DFT results

Formula  Space group  Case  Functional  Remark  Result  measured
(11-20) Hf4InC2As surface  P-6m2, hexagonal  film 5.0 angstroms in thickness  HSE06  -  calculated bandgap energy 0.00 eV  -
(11-20) MgPtO3 surface  R3c, rhombohedral  film 5.2 angstroms in thickness  BEEF-vdW  -  VBM depth below vacuum 6.31 eV  -
Ti2V2GeSi  P4mm  -  r²SCAN  -  unit cell dimension a 3.548 Å; c-axis length 6.987 Å  -
TiRu2Pt2Al3  P4mm, tetragonal  -  PET-OMat-S (machine-learned potential)  without LO-TO splitting  maximum zone-center phonon frequency (no LO-TO splitting) 406 cm^-1  -
(100) Ni2AgSn surface  Ama2, orthorhombic  film 4.4 angstroms in thickness  HSE06  -  calculated bandgap energy 0.00 eV  -
ordered W1.5Mo1.5Al  R32, rhombohedral  -  r²SCAN  -  unit cell dimension a 7.012 Å; c-axis length 8.587 Å  -
Mg2Cd2Zn4AsTe7  P1, triclinic  closely spaced impurity pair  HSE06  doubtful  net magnetic moment of the simulation cell (spin only) 0.243 Bohr magnetons; highest spin moment of any atom 0.087 Bohr magnetons  -
(100) Hf2PdSi2 surface  Immm, orthorhombic  film 7.6 angstroms in thickness  MS0  doubtful: it includes the strain energy of another functional's geometry  surface energy per unit area 2.26 J m-2  -
β-copper(II) orthovanadate  -  Ru at the vanadium position (Ru_{V}), substituted fraction x = 1/4  r²SCAN  not the ground state; doubtful  net magnetic moment of the simulation cell (spin only) 3 Bohr magnetons; highest spin moment of any atom 0.791 Bohr magnetons  -
HfSn2PtSe8  Cm, monoclinic  isolated sheet, 2 layers thick  HSE06+D3  -  calculated minimum direct band gap 1.777 eV  -
Hf3TiPt6Ni6  Fmm2  -  r²SCAN  -  mean atomic volume 14.1 Å^3/atom  -
Ca6AuZn5  C2/m, monoclinic  Mg at the Zn position (Mg_{Zn}) (next to 8 Ca), substituted fraction x = 1/15  HSE06  -  near-Fermi-level density of states (DOS, window half-width ≈ 0.4 eV) 0.549 states/eV per atom  -
Na2UO4  Pbam  -  r²SCAN  -  ΔE_f -2.82 eV atom⁻¹  formation enthalpy = -1890 kJ/mol (298.15 K, solution calorimetry)
ordered La4AlSbSe1.5S0.5  C2/m, monoclinic  -  HSE06  -  mean atomic volume 30.7 Å^3/atom  -
CsHF  C2/m  -  PBEsol  -  calculated largest eigenvalue gap in the neighborhood of the Fermi level 5.695 eV; calculated E_gap (HOMO-LUMO) 5.695 eV  -
Sc3Ru3ZnGa8  R3m, rhombohedral  middle impurity pair  PET-MAD-S 1.6 (machine-learned potential)  doubtful: the cell, or its vacuum, may be too small for this result  binding energy E_b of the defect pair (negative for attraction) 0.256 eV  -
(100) HfCoGe surface  Pnma, orthorhombic  film 16.0 angstroms in thickness  HSE06  -  work function φ 4.74 eV  -
perovskite calcium hafnium sulfide  -  -  HSE06  -  calculated largest eigenvalue gap in the neighborhood of the Fermi level 2.335 eV; calculated E_gap (HOMO-LUMO) 2.335 eV  -
(100) BaMgAg surface  P4/nmm, tetragonal  film 7.0 angstroms in thickness  HSE12s  doubtful  near-Fermi-level density of states (DOS, window half-width ≈ 0.2 eV) 0.752 states/eV per atom  -
ZnMoF6  -  Fe at the Mo position (Fe_{Mo}) in a sheet, substituted fraction x = 1/4  HSE06  doubtful  calculated largest eigenvalue gap in the neighborhood of the Fermi level 1.276 eV  -
MoPt7N16  P-1, triclinic  long dopant–dopant distance  r2SCAN+D3(BJ)  doubtful: the moment doesn't fit the electron count, so bands are partly filled on this k-mesh  net magnetic moment of the simulation cell (spin only) 4.6 Bohr magnetons; highest spin moment of any atom 1.546 Bohr magnetons  -
LaPt2ZnSi  P4/nmm  (100) surface, 6.3 Å film  PBEsol  -  near-Fermi-level density of states (DOS, window half-width ≈ 0.2 eV) 0.498 states/eV per atom  -
V2OH4  C2/m  -  r²SCAN  -  average distance d_avg from H to the 2 nearest atoms 1.821 Å  -
Cd2ZnSeTe2  Cm, monoclinic  Br at the Se position (Br_{Se}), substituted fraction x = 1/6  SCAN+rVV10  doubtful: it includes the strain energy of another functional's geometry  substitution energy 0.98 eV  -